With LDA (VWN), we obtain for a two-dimensional (2D) nanosheet of CdCl2-type nickel iodide (thickness of 2 layers) (remark: not the ground state) a magnetization M of 0.62 μB/atom.
With LDA, we obtain for Ag3Cr3Se2STe3 in Cm a magnetization M of 0.75 μB/atom.
Calculations on V2TaNbO8 in Immm with PBEsol yield a magnetization M of 0.32 μB/atom.
With vdW-DF-C09, we obtain for a two-dimensional (2D) nanosheet of 1T-vanadium ditelluride (thickness of 2 layers) a magnetization M of 0.34 μB/atom.
Experiment gives Fe0.5Ni0.5 (alloy, Fm-3m) a saturation moment per atom of 1.69 μB (experimental value quoted from Swartzendruber et al.). Calculations on L10 NiFe in P4/mmm with PBEsol yield a magnetization M of 1.65 μB/atom.
Calculations on the (110) surface of MnPtSb in F-43m (8.8 Å film) with PBE yield a magnetization M of 1.35 μB/atom.
Calculations on VMnN in I41md with LDA yield a magnetization M of 0.33 μB/atom.
Calculations on Fe3InC in Pm-3m with PBE yield a magnetization M of 0.66 μB/atom.